First-principles data

MgSb2(PO4)2(OH)2 in P1 was studied in r2SCAN, where its density equals 3.73 g/cc, its E_hull (compound itself excluded from the hull) equals 70 meV per atom and its atomisation energy per atom equals 4.68 eV per atom. Within r2SCAN, τ-boride Ni21B6Sb2 is found to have a density of 8.86 g/cc, an E_hull (compound itself excluded from the hull) of -7 meV per atom, an atomisation energy per atom of 5.07 eV per atom and a density of states at the Fermi level of 0.61 per eV per atom. Experimentally, Nb5Pd4P4 (I4/m) has a volume of 14.86 Å³/atom (295 K, diffraction). Within r2SCAN, Nb5Pd4P4 in I4/m is found to have a mean atomic volume of 15.0 Å3/atom. Within r2SCAN, Ce2Ru2Sn in Cmmm is found to have a shear modulus μ of 35 GPa and a Young modulus of 95 GPa. Within r2SCAN, quadruple perovskite BiCu3Mn4O12 is found to have an enthalpy of formation of -1.56 eV per atom. Within r2SCAN, a V3Se4(2 0 -1) slab in C2/m is found to have a surface formation energy of 0.36 J/m^2. In3AlN4 in Cm was studied in AMSET (on r²SCAN's bands), where its μ_n in the cell equals 2119.6 cm²/(V s) and its μ_h in the photovoltaic cell equals 72.0 cm²/(V s). half-Heusler MgPtSb was studied in r2SCAN, where its density equals 9.09 g/cc, its E_hull (compound itself excluded from the hull) equals -101 meV per atom, its atomisation energy per atom equals 4.10 eV per atom and its density of states at the Fermi level equals 0.40 per eV per atom. a Nb3B2(3 1 0) slab in P4/mbm was studied in r2SCAN, where its surface formation energy equals 3.39 J/m^2. a Heusler Co2ZrSn(1 1 0) slab in Fm-3m was studied in r2SCAN, where its surface formation energy equals 1.95 J/m^2. Sc2ZnN in P63/mmc was studied in r2SCAN, where its magnetic moment per atom equals 0.00 Bohr magnetons per atom. Within r2SCAN, Ba2Ti5O9 in P4/mmm (remark: the magnetic order is undecided) is found to have a maximum atomic magnetic moment μ_max of 0.35 Bohr magnetons, a saturation magnetization of 0.02 T, an absolute spin polarisation at the Fermi level of 37 % and an energy of the lowest non-ferromagnetic order relative to the ferromagnetic state of -4 meV per magnetic atom.